DFT results

Experimentally, BN (hexagonal layered, P63/mmc) has a smallest direct gap of 6.36 eV (film, 300 K, photocurrent excitation spectroscopy).
Task: estimate the PBE0@PBE result for w-boron nitride ((0001)-plane biaxial strain: +1.5%).
Answer: calculated smallest direct gap 10.44 eV

Experiment gives unstrained AlN (wurtzite, P63mc) a band gap of 6.23 eV (direct).
Task: estimate the DFT-PBEsol result for wurtzite aluminum nitride [#186] ((101̄0)-plane biaxial strain: -1.6%).
Answer: calculated smallest direct gap 4.197 eV

Task: estimate the HSEsol result for a two-dimensional crystal of HfSnS₄.
Answer: calculated smallest direct gap 1.830 eV

As measured, LaLuO3 (Pnma) has an optical gap of 5.6 eV (at an unstated temperature, on a single crystal).
Q: What does PBE+D3(BJ) give for lanthanum lutetium oxide (LaLuO₃) [#156] (ε_[0001] = -0.8%, uniaxial)?
A: The calculated smallest direct gap is 4.341 eV.

As measured, Ba2BiTaO6 (R-3) has a band gap of 3.2 eV (film, 40 nm, optical absorption).
Task: estimate the HSE06@PBE result for Ba₂BiTaO₆ [#25] (uniaxial [001] strain of +3%, laterally clamped).
Answer: calculated smallest direct gap 3.359 eV

Task: estimate the r2SCANh result for tetragonal lead titanate [#99] (+2% biaxial strain in (001), no Poisson relaxation).
Answer: calculated smallest direct gap 4.027 eV

Task: estimate the HSE06@PBE result for Cs2HgI4 [P21].
Answer: calculated smallest direct gap 2.948 eV

Experimentally, SrO (Fm-3m) has a smallest direct gap of 5.79 eV (at X, at an unstated temperature, by optical measurements, on a single crystal).
Q: What does PBE0@PBE give for strontium oxide (SrO) [#129]?
A: The calculated smallest direct gap is 5.673 eV.

Task: estimate the DFT-PBEsol result for ordered Sn₀.₅Si₀.₂₅Ge₀.₂₅O₂ [#71].
Answer: calculated smallest direct gap 0.833 eV

Task: estimate the PBE0@PBE result for BaPbHf₂O₆ [#123] ((001)-plane biaxial strain: -2%).
Answer: calculated smallest direct gap 5.554 eV

Task: estimate the DFT (LDA) result for CaAl2HfO6 [R32] (at 10 GPa).
Answer: calculated smallest direct gap 4.011 eV

Task: estimate the DFT-PBEsol result for SSi₃O₈ [#5].
Answer: calculated smallest direct gap 4.649 eV